Calculated properties

Compound; Space group; System; Theory; Remark; Highest phonon wavenumber at q = 0 (without LO–TO splitting) [cm^-1]; observed
ScVO4; Cmcm; -; HSE06; without LO-TO splitting; 970; ScVO4 (I41/a): highest zone-centre phonon 826.1 cm⁻¹ (powder, Raman)
Hf1 Ni1 P1; P-6m2, hexagonal; (0001) plane strained biaxially by -2.4%; r2SCAN; without LO-TO splitting; 495; -
BaInFeF6; P3m1; -; SevenNet-0 (machine-learned potential); without LO-TO splitting; 447; -
As1 Cu2 S8 Sb1; C2, monoclinic; -; HSE06+D3(BJ); without LO-TO splitting; 480; -
Cd3 In3 P3 S1 Se2; Cm, monoclinic; -; SevenNet-l3i5 (machine-learned potential); without LO-TO splitting; 317; -
marcasite FeS2; Pnnm; at 2 GPa; PET-OMAD-S (machine-learned potential); without LO-TO splitting; 465; FeS2 (Pnnm) at ambient pressure: highest zone-centre phonon 455 cm⁻¹ (Raman scattering)
Na1 Rh1 S2; P-3m1, trigonal; -; PBEsol; without LO-TO splitting; 327; -
zinc tin diarsenide; P-4m2, tetragonal; in the ZnSnP2 lattice; r2SCAN; without LO-TO splitting; 281; -
C15 TaCr2; -; -; PET-OMat-S (machine-learned potential); without LO-TO splitting; 405; -
In2Ga3N5; I-4m2; at 2 GPa; PET-OMat-S (machine-learned potential); without LO-TO splitting; 641; -
Cu1 Ga1 Mg2 Se4; I-42m, tetragonal; ε_[110] = +0.8%, uniaxial; PBEsol; without LO-TO splitting; 299; -
Al3 As1 Ga1 N3; P3m1, trigonal; in the GaAl3N3Sb lattice; r2SCAN+rVV10; without LO-TO splitting; 797; -